With HSEsol, we obtain for the (11-20) surface of SnGe2Se2Te (P3m1) (4.1 Å film) an ionization energy of 5.39 eV. Calculations on the (110) surface of cubic BN (film 9.0 angstroms in thickness) with DFT (PBE) yield an ionization energy of 6.65 eV. With HSE06@PBE, we obtain for the (100) surface of Cd2ZnSSe2 (#119) (film 6.3 angstroms in thickness) an ionization energy of 6.25 eV. With DFT (PBEsol), we obtain for the (11-20) surface of Ga3AlP3As (#160) (film 3.9 angstroms in thickness) an ionization energy of 5.60 eV. Calculations on the (001) surface of anatase HfO2 (#141) (film 10.6 angstroms in thickness) with hybrid DFT (HSE06) yield an ionization energy of 6.94 eV. With HSE06@PBE, we obtain for the (100) surface of BaCdSbF (#129) (film 9.1 angstroms in thickness) an ionization energy of 3.41 eV. Calculations on the (11-20) surface of PtSeTe (#156) (film 3.9 angstroms in thickness) with DFT (PBE) yield an ionization energy of 4.30 eV. Experiment gives the (110) surface of TiO2 (P42/mnm) an ionisation energy of 8.2 eV ((110) face). With PBE0+D3(BJ)-ATM, we obtain for the (110) surface of rutile TiO2 (P42/mnm) (13.0 Å film) an ionization energy of 8.87 eV.